* PtNiCu4Ga4 (space group P4mm, tetragonal): SevenNet-0 (machine-learned potential) (remark: without LO-TO splitting) ω_max(Γ) 242 1/cm
* BaTiO3 (space group Amm2, orthorhombic), +1.5% uniaxial strain along [010]: PET-OMat-S (machine-learned potential) V/N 13.8 Å3/atom; vs lab value: unstrained BaTiO3 (Amm2): volume = 12.85 Å³/atom (diffraction)
* Zr4AlN3 (space group P63/mmc, hexagonal): PET-OMAD-S (machine-learned potential) V/N 13.9 Å3/atom
* K2CuBiF6 (space group P4/mmm, tetragonal): DFT (PBE) formation enthalpy -2.29 eV per atom
* Hf2N2S (space group P-3m1): r2SCAN meta-GGA formation enthalpy -2.06 eV per atom
* Cd2Hg2ZnS5 (space group Imm2): PBE+D3 formation enthalpy -0.51 eV per atom
* ordered ZnS0.5Se0.5 (space group P-4m2, tetragonal): DFT-LDA computed bandgap energy 1.52 eV
* Cu5FeSe6 (space group P3m1), -3% biaxial strain in the (0001) plane: DFT (PBEsol) (remark: doubtful) energy relative to the unstrained structure 9.647 meV/atom
* In5N2As3 (space group R3m, rhombohedral): DFT-LDA average DOS within approximately ±0.2 eV of the Fermi level 0.150 states/eV per atom
* LiInO2 (space group R-3m): MACE-MPA-0 (machine-learned potential) (remark: without LO-TO splitting) ω_max(Γ) 474 1/cm
* ZrTi2MoN4 (space group R3m, rhombohedral), +3.6% biaxial strain in the (10-10) plane: PET-MAD-S 1.6 (machine-learned potential) V/N 10.7 Å3/atom
* CaF2-type CoSi2, +2% biaxial strain in the (001) plane: GFN1-xTB (tight binding) lowest optical phonon frequency at Γ (imaginary shown as negative) 273.7 1/cm
* wurtzite MgTe: DFT-LDA bulk modulus K 39 GPa
* ordered Sr0.5Ca0.5NbO3 (space group P4/mmm, tetragonal): MACE-MPA-0 (machine-learned potential) V/N 13.4 Å3/atom
* beta-MoSi2, +2% biaxial strain in the (0001) plane: DFT (PBEsol) (remark: doubtful: the gap is so narrow that the bands may be crossed or inverted) computed bandgap energy 0.05 eV
* diamond (C): PET-OMAD-S (machine-learned potential) (remark: doubtful: it includes the strain energy of another functional's geometry) E − E(R-3m) 8.92 meV/atom
* SnMoSe2S2 (space group P3m1, trigonal): PET-MAD-S 1.6 (machine-learned potential) (remark: doubtful: it includes the strain energy of another functional's geometry) formation enthalpy -0.41 eV per atom
* CuBr, 2D sheet, on the lattice of CuI: DFT (PBEsol) lowest optical phonon frequency at Γ (imaginary shown as negative) -29.53 1/cm
* cubic ZnTe: rev-vdW-DF2 computed bandgap energy 0.94 eV; vs lab value: band gap = 2.2 eV (sphalerite)
* ordered In0.5Ga0.5AlSe3 (space group R3, rhombohedral), +3.38% shear strain between [0001] and [1-100]: DFT (PBEsol) (remark: doubtful: the gap is so narrow that the bands may be inverted) direction-averaged hole mass mh (harmonic mean) 0.493 m_0
* rhombohedral LaAlO3 (space group R-3c, rhombohedral): DFT (PBE) computed bandgap energy 4.06 eV; vs lab value: band gap = 5.6 eV (single crystal, optical measurement)
* ordered In0.5GaAl0.5O3 (space group R3, rhombohedral), +1.5% uniaxial strain along [1-100]: DFT (PBEsol) energy relative to the unstrained structure 1.713 meV/atom, uniaxial stress σ (positive in tension) 3.747 GPa
* Hf2NbCN2 (space group Imm2): DFT (PBE) mass per unit volume 11.64 g/cc, mean nearest-neighbour distance 2.237 Å, a-axis lattice constant 3.205 Å, lattice parameter b 4.527 Å, lattice parameter c 9.636 Å, avg. NN distance at the Nb site (6 neighbors) 2.278 Å
* TaMn2Al (space group Fm-3m): DFT (PBEsol) lowest optical phonon frequency at Γ (imaginary shown as negative) 223.2 1/cm
* CsGaTe2 (space group C2/c), -2% biaxial strain in the (010) plane: PET-MAD-S 1.6 (machine-learned potential) V/N 39.1 Å3/atom; vs lab value: unstrained CsGaTe2 (C2/c): volume = 38.40 Å³/atom (diffraction)
* ordered Hf0.25Ti0.75O2 (space group P2, monoclinic), +2% uniaxial strain along [001]: DFT (PBEsol) V/N 10.7 Å3/atom
* Cd6S2Se3Te (space group P31m), +2.4% uniaxial strain along [0001]: DFT (PBEsol) V/N 28.2 Å3/atom
* Au4InBi (space group R3, rhombohedral), -4.5% biaxial strain in the (0001) plane, other dimensions held: DFT (PBEsol) computed bandgap energy 0.00 eV
* Nb2O5 (space group Cmmm, orthorhombic), +1.2% uniaxial strain along [100]: DFT (PBE) longest Nb–X distance (X = first-shell neighbor) 2.233 Å, average transverse strain -0.368 %
* alpha-GeTe (space group R3m), -0.8% biaxial strain in the (11-20) plane: HSE06@PBE computed smallest valence-to-conduction band gap at the same k-point 0.693 eV
* CsMgCl3 (space group P63/mmc, hexagonal): CHGNet 0.3.0 (machine-learned potential) V/N 30.4 Å3/atom
* HfSi3C4 (space group P3m1): DFT (PBEsol) direction-averaged hole mass mh (harmonic mean) 0.370 m_0